CaC2N2Se2 [C2/c], +2.4% uniaxial strain along [010]
functional: HSE06 hybrid DFT
calculated band gap: 4.04 eV

Cd5SeTe4 [Imm2]
functional: HSE06 hybrid DFT
calculated band gap: 1.39 eV
measured: Cd5SeTe4 (alloy, F-43m): band gap 1.43 eV (photoluminescence)

LiTiCu₄ [No. 216]
functional: r2SCAN meta-GGA
calculated band gap: 0.00 eV

RbBiO₂ [No. 15]
functional: MS-B86bl
calculated band gap: 2.17 eV